Crystal  Space group  measured  Method  Heat of formation [eV atom⁻¹]
LaAg5  F-43m  -  r2SCAN meta-GGA  -0.19
CoNi15  P4/mmm  -  r2SCAN meta-GGA  0.00
YMg3Ir  P21/m  -  r2SCAN meta-GGA  -0.39
Ca2LuBiO6  P2_1/c  -  r2SCAN meta-GGA  -2.68
Rh5Pt  Amm2  -  r2SCAN meta-GGA  0.05
Sc6Co5Al7  P6_3/mcm  -  r2SCAN meta-GGA  -0.51
Rb2CuHgBr5  Cmc2_1  -  r²SCAN+rVV10  -1.15
NaCeF4  I4_1/amd  NaCeF4 (alloy, P-6): formation enthalpy -2306 kJ/mol (298 K, oxide melt solution calorimetry)  r²SCAN+U  -3.95
Ca2BiF  P4/nmm  -  r2SCAN meta-GGA  -2.20
VO(SO4)·6H2O  P-1  -  r²SCAN+U+rVV10  -1.33
Nb3Ru  Fm-3m  -  r2SCAN meta-GGA  -0.23
LuAsP4  P2_1/m  -  r2SCAN meta-GGA  -0.57
YMn2O6  P-31m  -  r²SCAN+U  -2.31
Ba2Pt6InGa  R-3m  -  r2SCAN meta-GGA  -0.73
Fe2Pd6Sb  Fmmm  -  r2SCAN meta-GGA  -0.23
La2NiPd  P2_1/m  -  r2SCAN meta-GGA  -0.54